Compound & Symmetry & Case & measured & Functional & Remark & Result \\
\hline
Zn4MgS3Se2 & R3m & - & - & DFT (LDA) & - & conduction-band effective mass 0.14 mₑ \\
Ba3ZnN2O & P4/mmm & - & - & DFT-r2SCAN & - & E_f -1.3 eV/atom \\
tetragonal TiCaO3 & - & -1.5% uniaxial strain along [110] & - & MACE-MPA-0 (machine-learned potential) & without LO-TO splitting & highest phonon wavenumber at q = 0 (without LO–TO splitting) 824 cm⁻¹ \\
PtSbS & P213 & - & - & LAK & - & electronic DOS in a window of about ±0.4 eV centered on the Fermi energy 0.412 states/eV per atom \\
Mo3S5Se & R3 & - & - & r2SCAN+rVV10 & doubtful & directionally averaged hole effective mass (harmonic mean) 1.190 mₑ \\
TiSe5 & Cmcm & +2.4% biaxial strain in the (010) plane & - & r2SCAN+D3(BJ) & - & strain energy per atom 10.84 meV per atom; mean in-plane stress (negative in compression) 2.978 GPa \\
InGaPAs & Pmm2 & - & - & M06-HF & - & calculated direct gap Eg,dir 5.711 eV \\
Au3AgBi2In2 & Pmmm & - & - & PET-MAD-S 1.6 (machine-learned potential) & doubtful: it relaxed to a cell whose proportions differ from the given one's by over 8% & average volume per atom 23 Å³ per atom \\
Mn2Pb2STe3 & C2/m & - & - & DFT-PBEsol & not the ground state & calculated band gap Eg 0.0 eV \\
ZnAg2GeSe2Te2 & P1 & - & - & DFT-r2SCAN & doubtful: it includes the strain energy of another functional's geometry & E_f -0.2 eV/atom \\
4H-Ge & P63/mmc & +4.5% shear strain between [11-20] and [1-100] & Ge (Fd-3m): refractive index = 4.0032 (at 10000 nm, low resistivity n-type) & AM05 & doubtful: the k-mesh, or the interpolation on it, may be too coarse & reflectance at 589 nm 48.77 %; refractive index at a wavelength of 589 nm 4.922 \\
PdCoAs & P4/nmm & - & - & PBEsol+DMFT & - & maximum long-time d-shell magnetic moment in the paramagnetic phase 0.056 μ_B; largest instantaneous d-shell moment m_inst 1.389 μ_B; mass enhancement m*/m 1.196 \\
GaInCdGeN4 & I-4 & -1% uniaxial strain along [100] & - & DFT-r2SCAN & - & directionally averaged hole effective mass (harmonic mean) 0.274 mₑ; strain energy per atom 0.590 meV per atom; uniaxial stress σ (positive in tension) -1.310 GPa \\
Pd2TiHfGe4 & P4mm & - & - & DFT-PBEsol & - & frequency of the lowest Γ-point optical mode (negative values denote imaginary frequencies) 83.91 cm⁻¹ \\
CrNb3 & C2/m & - & - & DFT-r2SCAN & - & average volume per atom 16 Å³ per atom \\
BiIrPb2O6 & R-3 & - & - & DFT-HSE06 & - & frequency of the lowest Γ-point optical mode (negative values denote imaginary frequencies) 50.02 cm⁻¹ \\
Mg2TaSe3 & P-3m1 & - & - & r2SCAN-L & - & electronic DOS in a window of about ±0.2 eV centered on the Fermi energy 0.357 states/eV per atom \\
Hf5Sb4 & I4/m & - & - & DFT-PBEsol & - & electronic DOS in a window of about ±0.2 eV centered on the Fermi energy 0.946 states/eV per atom \\
ordered Sr0.25Ca0.75Ni & P3m1 & - & - & PET-OMat-S (machine-learned potential) & - & E_f -0.1 eV/atom \\
Sr3Cr2O8 & R-3m & - & Sr3Cr2O8 (monoclinic, orbitally ordered, C2/c): saturation moment per atom = 0.1515 μB (single crystal, in a saturating field, 1.5 K, pulsed high-field magnetisation) & DFT-HSE06 & - & magnetization M 0.2 Bohr magnetons per atom \\
PtLa4O8 & Cmmm & at 3 GPa & - & DFT-HSE06 & - & calculated band gap Eg 3.2 eV \\
Mg2Ga6N & Fm-3m & - & - & rMS-RPBEl & - & E_f 0.2 eV/atom \\
C5FeO5 & C2/c & at 2 GPa & - & DFT (LDA) & - & calculated direct gap Eg,dir 3.497 eV \\
CdHg3MgSe5 & Imm2 & at 1.5 GPa & - & DFT-r2SCAN & - & lowest photon energy hν with α ≥ 10 μm⁻¹ 2.036 eV; reflectance at 589 nm 27.14 %; refractive index at a wavelength of 589 nm 3.075; refractive index at a wavelength of 193 nm 2.001; imaginary refractive index (193 nm) 1.535 \\
2H-GaAs & - & +1.8% shear strain between [0001] and [1-100] & unstrained GaAs (cubic -43m, F-43m): refractive index = 3.6 & DFT-PBEsol & - & lowest photon energy hν with α ≥ 10 μm⁻¹ 1.941 eV; reflectance at 589 nm 40.20 %; refractive index at a wavelength of 589 nm 4.354; imaginary refractive index (589 nm) 0.677; refractive index at a wavelength of 193 nm 1.017; imaginary refractive index (193 nm) 2.550 \\
Au6MnHf & C2/m & +2.4% uniaxial strain along [010] & - & HISS & - & average volume per atom 18 Å³ per atom \\
Al4InAsSb4 & Imm2 & - & - & optPBE-vdW & - & conduction-band effective mass 0.07 mₑ \\
Al3In4AgBa2 & P-4m2 & - & - & DFT-r2SCAN & doubtful & electronic DOS in a window of about ±0.2 eV centered on the Fermi energy 0.342 states/eV per atom \\
SbSe2 & C2/m & +2% biaxial strain in the (001) plane & - & HSE06+D3 & - & longest Sb–X distance (X = first-shell neighbor) 2.895 angstrom; strain along the (001) plane normal -1.044 % \\
BaZrNi2Sb2 & R3m & - & - & SevenNet-0 (machine-learned potential) & - & elastic constant C44 20.65 GPa; Poisson's ratio (Hill) 0.331; vL (polycrystal) 3.636 km s⁻¹; speed of sound (shear waves, polycrystal) 1.826 km s⁻¹; θD from elastic constants 209.0 K \\
C4H12Br4FeAs & F-43m & +4.5% shear strain between [001] and [110] & - & rVV10 & doubtful & conduction-band effective mass 8.25 mₑ \\
Zn3PdBa & Pm-3m & - & - & WC & - & electronic DOS in a window of about ±0.2 eV centered on the Fermi energy 0.557 states/eV per atom \\